DFT results

We ran DFT (PBEsol) on Y$_2$Ni$_3$MnGe$_4$ (P$\bar{4}$m2) ((001) in-plane biaxial strain of -0.8%) and found that its V/N is 15.6 Å^3/atom.
When Cr$_3$Mo$_5$ (Im$\bar{3}$m) is calculated with SevenNet-l3i5 (machine-learned potential), the bulk modulus B$_0$ is 230 GPa.
We ran HSE06 hybrid DFT on In$_7$Te (Fm$\bar{3}$m) (+0.8% axial strain in the [111] direction) and found that its theoretical bandgap is 0.00 eV.
We ran M11 on CuCd$_2$GaSe$_4$ (Pmn2$_1$) and found that its theoretical minimum direct energy gap is 5.942 eV and its optical transition energy (median) is 10.93 eV.
When Al$_7$P$_6$Sb (Cm) is calculated with r2SCAN meta-GGA, the density ρ is 2.729 g/cm^3, the mean nearest-neighbour distance is 2.386 Å, the a-axis length is 13.05 Å, the length of lattice vector b is 3.938 Å, the unit cell dimension c is 11.81 Å and the lattice angle β of the conventional cell is 95.69 degrees.
When SiSe$_2$ (P2$_1$/c) (at the lattice parameters of SiS$_2$) is calculated with DFT (PBEsol), the average electron effective mass is 0.60 m0.
When Pb5CdSe3Te3 (P3m1) (-4.5% biaxial strain in the (11-20) plane) is calculated with B3LYP, the theoretical minimum direct energy gap is 1.157 eV.
When Ti$_4$CdSiC$_2$ (P$\bar{6}$m2) is calculated with HSE06 hybrid DFT (remark: doubtful: it includes the strain energy of another functional's geometry), the formation energy per atom is -0.79 eV atom⁻¹.
When Y$_2$Ni$_3$RhB$_4$C$_2$ (C222) is calculated with DFT (PBEsol), the V/N is 10.9 Å^3/atom.
We ran PBEsol+D3 on Ga$_2$SiSe (I$\bar{4}$2d) (remark: doubtful) and found that its average electron effective mass is 0.07 m0.
When ordered Sn$_{0.375}$Ge$_{0.625}$Se$_{0.25}$Te$_{0.75}$ (Cm) is calculated with DFT (PBEsol), the formation energy per atom is -0.19 eV atom⁻¹.
We ran DFT-LDA on Al$_2$TeO$_6$ (P$\bar{3}$1m) ((11$\bar{2}$0) in-plane biaxial strain of +1.5%) and found that its average electron effective mass is 0.31 m0.
We ran r2SCAN meta-GGA on In7AlSb8 (Pmm2) (-1.5% uniaxial strain along [001]) (remark: doubtful: the cell's symmetry or starting geometry may have kept it from a lower structure) and found that its V/N is 27.2 Å^3/atom.
When Co2AlSi (Fm-3m) (spins ferromagnetic) is calculated with HSE06 hybrid DFT, the bulk modulus B$_0$ is 213 GPa.
When YGe$_3$ (Cmcm) is calculated with DFT (PBEsol), the θ$_D$ from the mean sound velocity is 367.9 K.
We ran MN15-L on Y6WO12 (R-3) (at 12 GPa) and found that its onset energy of strong light absorption (abs. coeff. 10/μm) is 4.412 eV, its reflectance at 589 nm is 12.95 %, its refractive index at 589 nm is 2.124, its k (589 nm) is 0.000, its refractive index at 193 nm is 2.130 and its k (193 nm) is 0.421.
When SrMgSn$_2$Se$_4$ (Imma) (ordering with Imma symmetry, 62% of pairs unlike) is calculated with r2SCAN meta-GGA, the formation energy per atom is -1.09 eV atom⁻¹.
We ran DFT (PBEsol) on CoPd$_2$Zn (P4mm) and found that its V/N is 13.2 Å^3/atom.
When NbW$_3$SSe$_7$ (Cm) is calculated with TASK, the theoretical bandgap is 0.00 eV.
We ran SCAN0 on PbZnSe2 (Pmc21) and found that its theoretical minimum direct energy gap is 3.149 eV and its optical transition energy (median) is 5.894 eV.
We ran HSE06+D3 on Be2Br3I (Cm) and found that its theoretical minimum direct energy gap is 6.194 eV.
When WMnFeAl (F$\bar{4}$3m) is calculated with RPA@PBEsol (remark: doubtful: it includes the strain energy of another functional's geometry), the formation energy per atom is -0.20 eV atom⁻¹.
We ran rVV10 on Lu2Br5 (P21/m) (+1.5% uniaxial strain along [010]) (remark: doubtful: the average over energy may be far from the value at the Fermi level itself, and can even change the other way) and found that its density of states within about 0.4 eV of the Fermi energy is 0.370 states/eV per atom.
We ran r2SCAN-L on Zr$_4$CoPt$_3$Ge$_4$ (Pm) and found that its density of states within about 0.4 eV of the Fermi energy is 0.523 states/eV per atom.
We ran MACE-MPA-0 (machine-learned potential) on MnB$_2$ (P6/mmm) and found that its V/N is 7.1 Å^3/atom. When it is measured, the volume is 7.92 Å³/atom (diffraction).
When CFN (P4/nmm) is calculated with HSE06+D3, the density ρ is 1.379 g/cm^3, the mean nearest-neighbour distance is 1.188 Å, the a-axis length is 4.484 Å, the unit cell dimension c is 5.393 Å and the mean distance between the F site and its first-shell neighbors is 1.256 Å.
When TiSnZrS6 (P-31c) is calculated with MS-PBEl, the hole effective mass (harmonic mean over directions) is 0.824 m0.
We ran r2SCAN-L on MgLuCu$_2$ (Amm2) (remark: doubtful: it includes the strain energy of another functional's geometry) and found that its ΔE (vs. Fm$\bar{3}$m phase) is 25.17 meV/atom.
We ran rVV10 on C$_2$H$_8$N$_4$O$_3$ (P2$_1$/c) (at a pressure of 1 GPa) and found that its theoretical bandgap is 4.98 eV.
When Hf2NbS3Te3 (P3m1) (-3% biaxial strain in the (0001) plane, other dimensions held) is calculated with rev-vdW-DF2 (remark: doubtful), the strain energy E$_s$ is 18.77 meV/atom.
When Ta3Ti3WIr5 (Cmm2) is calculated with r2SCAN+rVV10+SOC, the density of states within about 0.4 eV of the Fermi energy is 0.611 states/eV per atom.
We ran HSE06 hybrid DFT on ordered Zr$_{0.75}$Ti$_{0.25}$O$_2$ (P$\bar{4}$3m) ((001) in-plane biaxial strain of +1.2%) and found that its density ρ is 5.662 g/cm^3, its mean nearest-neighbour distance is 1.992 Å, its distance from zirconium to the closest atom in its first coordination shell is 2.080 Å, its d$_{max}$ from Zr to its first coordination shell is 2.380 Å and its ε$_⊥$ (normal to the (001) plane) is -0.829 %.